First-principles data

| formula | symmetry | method | volume per atom [Å3/atom] | expt. |
|---|---|---|---|---|
| magnesium monoxide (MgO) | Fm-3m, no. 225 | GGA-PBEsol | 9 | volume 9.33 Å³/atom (diffraction) |
| Cd3F2Br4 | I4/mmm | PET-MAD-S 1.6 (machine-learned potential) | 30 | - |
| NiMg | Pm-3m, no. 221 | EAM (force field) | 17 | - |
| Hf2SnSiO8 | I-4m2 | GGA-PBEsol | 12 | - |